DFT results

Q: What does r2SCAN give for SrMgSn (space group #62)?
A: The volume per atom is 30 Å^3/atom.
Experimentally, it has a volume of 29.35 Å³/atom (diffraction).